Calculated properties

1. Ni2GeSi [Pmn21]: SevenNet-0 (machine-learned potential) Hill shear modulus 31.21 GPa, Hill Young's modulus EH 87.50 GPa
2. Sc2Pb, (10-10) film, about 9 Å thick, with Hf for the outermost Sc: PBE mean nearest-neighbour distance 2.942 angstrom, vertical distance between the top and bottom atoms 7.781 angstrom, dNN between a substituted site and the rest of the film 2.906 angstrom
3. In2AsSb [P3m1, #156]: RPBE+D3 calculated bandgap 0.00 eV; vs experiment: InAs0.50Sb0.50 (alloy, zinc blende, F-43m): band gap 0.11 eV (film, 5 K, magneto-infrared transmission)
4. K2PdH4 [I4/mmm], neutral K vacancy, 35-atom cell: PBEsol average outward movement of the atoms coordinating the defect site 0.015 angstrom, greatest distance moved by any host atom 0.119 angstrom
5. FeNiTe2 (11-20) [P-3m1, #164], 3.9 Å film: PBEsol (remark: doubtful) density of states N(E) averaged over approximately EF ± 0.2 eV 0.800 states/eV per atom
6. 2H-stannic sulfide, sheet, 1 layer: HSE06@PBE E_vac − E_VBM 7.34 eV; vs experiment: SnS2 (P-3m1): ionisation energy 6.44 eV (single crystal, 300 K, slight surface contamination, possible band bending, XPS)
7. Ni3Cu2Al5 [P4/mmm], (110) surface, 4.1 Å film: PBE work function Φ 4.66 eV
8. zirconium chloride [P2/c, #13]: PET-MAD-S 1.6+D3(BJ) (machine-learned potential) formation enthalpy -2.16 eV atom⁻¹; vs experiment: formation enthalpy -979.8 kJ/mol (monoclinic, 298 K)
9. InGaP2 (11-20) [P3m1, #156], 6.0 Å film: HSE06@PBE calculated lowest direct band-gap energy E_dir 2.108 eV; vs experiment: bulk Ga0.5In0.5P (alloy, F-43m): band gap 1.85 eV (direct)
10. RuPtAuCu [Pmm2, #25]: PBE (remark: doubtful) net spin moment 0.17 Bohr magnetons per atom
11. SnPtSe4 [P2/c], sheet, 1 layer: r²SCAN+rVV10 conduction band minimum below the vacuum level 4.60 eV
12. In5AlN6 [P3m1], Pb substituting for In (site 1 of 5), 1 in 15: PBE unit-cell parameter a 3.515 angstrom, cell parameter along the c axis 17.21 angstrom, ⟨dNN⟩ (dopant site, 4-fold coordination) 2.234 angstrom, change in cell volume per atom 1.202 %
13. Ga2SeS [P3m1], sheet, 1 layer: PBE+D3(BJ) (remark: doubtful) E_vac − E_VBM 5.94 eV
14. SnGeO4 (001) [P21/c, #14], 9.8 Å film: SevenNet-0 (machine-learned potential) surface formation energy 1.08 J/m^2
15. Ti3C2N [Immm, #71]: PET-OMAD-S (machine-learned potential) formation enthalpy -1.32 eV atom⁻¹
16. Sc2AlN3 (10-10) [P-3m1, #164], 8.1 Å film: PBE E_vac − E_VBM 3.91 eV
17. MgCuSe2 (100) [Pmn21, #31], 4.0 Å film: PBEsol mean nearest-neighbour distance 2.342 angstrom, slab thickness between the outermost nuclei 2.353 angstrom, minimum distance between any two atoms 2.262 angstrom
18. elemental bismuth-I: r²SCAN (remark: doubtful) density of states N(E) averaged over approximately EF ± 0.4 eV 0.141 states/eV per atom
19. InCu3O2 (0001) [R-3m, #166], 13.0 Å film: PBEsol E_vac − E_VBM 4.32 eV
20. Na2ThF6 (10-10) [P-62m, #189], 15.6 Å film: PBEsol E_vac − E_VBM 7.83 eV
21. SnGe3 [R3m, #160], Bi_Ge (next to 1 Ge and 3 Sn), 1 in 21: PBEsol density of states N(E) averaged over approximately EF ± 0.4 eV 0.151 states/eV per atom
22. Zn5S2Se2Te [Imm2, #44]: PBEsol (remark: without LO-TO splitting) highest phonon wavenumber at q = 0 (without LO–TO splitting) 306 cm-1
23. Cd2ZnSSe2 (010) [Cm, #8], 8.4 Å film: RPBE conduction band minimum below the vacuum level 4.06 eV
24. Fe4Co (100) [C2/m, #12], 10.4 Å film: LDA (remark: doubtful) calculated bandgap 0.00 eV
25. wolfram, N_i[0], 32-atom cell, from the pure elements: rev-vdW-DF2 (remark: doubtful: it includes the strain energy of another functional's geometry) energy of formation 0.64 eV
26. GaAlS3 [R3c]: PBEsol conduction-band effective mass 0.18 m0
27. Al2NP [R-3m]: r²SCAN density of states N(E) averaged over approximately EF ± 0.4 eV 0.179 states/eV per atom
28. NiCuAl3 [P3m1, #156]: PBEsol density of states N(E) averaged over approximately EF ± 0.4 eV 0.212 states/eV per atom
29. InAlN2 (110) [I-42d, #122], 5.0 Å film: PBE conduction band minimum below the vacuum level 4.34 eV
30. antiperovskite Ca3PbO [Pm-3m, #221], N_O, 1 in 7: SevenNet-0 (machine-learned potential) energy of substitution 3.61 eV
31. platinum disulphide [P-3m1, #164], sheet, 2 layers: LAK E_vac − E_VBM 5.86 eV
32. Cu2O [R-3m]: PBEsol unit-cell parameter a 6.344 angstrom, cell parameter along the c axis 10.26 angstrom